At the r2SCAN level, ordered Sn0.125Ge0.75Si0.125 in I-42m shows a shear modulus of 51 GPa and a Young's modulus of 124 GPa.
According to r2SCAN, Li2Si2O5 in Imm2 has a shear modulus of 39 GPa and a Young's modulus of 99 GPa. In experiments on Li2Si2O5 (Ccc2), the Young's modulus is 122 GPa (polycrystal, 295 K, ultrasonic resonance). In experiments on Li2Si2O5 (amorphous), the shear modulus is 30 GPa.
At the r2SCAN level, B2BaC16 in Cmmm shows a shear modulus of 68 GPa and a Young's modulus of 169 GPa.
According to r²SCAN+U, chromium rhodium oxide (Cr3Rh2O12) in P2_1/c has a shear modulus of 37 GPa and a Young's modulus of 85 GPa.
According to r2SCAN, OSSi in I-43m has a shear modulus of 11 GPa and a Young's modulus of 24 GPa.
At the r2SCAN level, the Ca-Y-Ir compound Ca4YIr in I4/m shows a shear modulus of 16 GPa and a Young's modulus of 40 GPa.
According to PBEsol, scandium hafnium nitride (Sc5Hf2N7) in Immm has a shear modulus of 182 GPa and a Young's modulus of 434 GPa.
According to r2SCAN, CaPt3O6 in Immm has a shear modulus of 83 GPa and a Young's modulus of 219 GPa.